Simulation summary

When unstrained LiGeNbO5 (Pnma) is measured, the volume is 12.18 Å³/atom (diffraction). At the PET-OMAD-S (machine-learned potential) level, LiGeNbO5 [Pnma, no. 62] (uniaxially strained by -0.5% along [100]) shows a volume of 12.2 Å³ per atom.